CuSbTe [Cmcm, No. 63] | rev-vdW-DF2 | magnetic moment per atom: 0.00 Bohr magnetons per atom
TlAuTe2 [P4/mbm, No. 127] | r²SCAN+rVV10 | mean atomic volume: 31.5 Å³ per atom
TlAsO4 [I-4, No. 82] | a calculation of effective masses (r²SCAN on HSE06's structure, without spin-orbit coupling) | direction-averaged hole mass: 8.04 mₑ | DOS effective mass of electrons m_de: 0.60 mₑ | lightest principal electron mass: 0.60 mₑ | effective electron mass m_n* in the direction of largest mass: 0.62 mₑ | CB to CB+1 separation ΔE at the CBM k-point: 5.00 eV | valence-band DOS effective mass: 19.37 mₑ
tistarite (Ti2O3) | DFT (PBEsol) | mean atomic volume: 10.2 Å³ per atom [measured: volume = 10.53 Å³/atom (diffraction)]
Sr5Ga5Si3H2 [R3m] | r2SCAN meta-GGA | E_f: -0.56 eV atom⁻¹
ThCN [C2/m, No. 12] | r²SCAN+rVV10 | density ρ: 8.53 g/cc | cohesive energy of the solid: 7.45 eV atom⁻¹
Ca3B2N4 [R-3m, No. 166] | r2SCAN meta-GGA | density ρ: 2.52 g/cc | decomposition energy (negative if stable): 9 meV/atom | cohesive energy of the solid: 5.55 eV atom⁻¹ [measured: Ca3B2N4 (β, cubic, Im-3m): density = 2.511 g/cm³ (calculated from X-ray cell)]
Hg3TiMoO2F8 [P-1, No. 2] | an independent-particle absorption spectrum (r²SCAN, shifted to HSE06's gap) | refractive-index anisotropy at 589 nm: 0.653 | 589 nm refractive index: 2.15 | calculated offset of the absorption edge above E_g: 0.04 eV